DFT results

Within PBEsol, HfFeRhIn [P42/mmc] is found to have a cell volume per atom of 15.4 Å3/atom.

Pt4Ge [P-1] was studied in PET-OMat-S (machine-learned potential), where its cell volume per atom equals 15.7 Å3/atom.

KNaPuCl6 [Cm] (+3% biaxial strain parallel to (001)) was studied in PBEsol+SOC, where its largest single-site spin moment (m_max) equals 3.838 Bohr magnetons and its magnitude of the largest atomic orbital magnetic moment equals 2.980 Bohr magnetons.

KAu2As [Cmcm] was studied in r2SCAN, where its volumetric mass density equals 7.327 g/cm³, its mean NN distance equals 2.685 Å, its lattice constant a equals 4.739 Å, its unit-cell parameter b equals 13.66 Å, its c-axis length equals 7.115 Å and its mean bond length between the K site and its 16 nearest neighbours equals 3.821 Å.

Within TM, C6H14N2 [P21/c] (+2.25% biaxial strain parallel to (001)) is found to have a calculated VBM–CBM gap of 4.39 eV.

Within r2SCAN, L12 trinickel aluminide is found to have an elastic stiffness constant C12 of 165.9 GPa, an elastic stiffness constant C44 of 153.8 GPa, a largest single-site spin moment (m_max) of 0.349 Bohr magnetons, a Poisson's ratio (Hill) of 0.284, a longitudinal acoustic velocity (polycrystalline average) of 6.635 km s⁻¹ and a S-wave velocity of the polycrystalline material of 3.641 km s⁻¹. Measurements on it find a C12 of 148 GPa (γ'), a C44 of 125 GPa (quoted from Yoo), an ordered moment of 0.075 μB (cubic Cu3Au type (L1_2), for Ni, magnetisation) and a Poisson's ratio of 0.305 (polycrystal, 298 K).

K2InGaSb2 [Cm] was studied in PBEsol, where its lowest ω_opt(Γ) (< 0 if imaginary) equals 61.11 cm^-1.

Zn4SSe2Te [Pmm2] was studied in PBEsol (remark: without LO-TO splitting), where its highest Γ-point phonon frequency equals 301 cm^-1.

ZrRuCo4 [F-43m] (+2% biaxial strain parallel to (001)) was studied in LDA, where its average DOS within approximately ±0.2 eV of the Fermi level equals 1.237 states/eV per atom, its spin polarization near the Fermi level equals -49.87 % and its largest single-site spin moment (m_max) equals 1.421 Bohr magnetons.

Within MACE-MPA-0 (machine-learned potential), ScNi3Si2 [P6/mmm] is found to have an E_form of -0.70 eV per atom.

CsKCa2Sb2 [P4mm] was studied in r2SCAN, where its E_form equals -0.99 eV per atom.

Within HSE12s, Nb2Rh2In [I4/mmm] (remark: doubtful: it relaxed to a cell whose proportions differ from the given one's by over 8%) is found to have a cell volume per atom of 16.7 Å3/atom.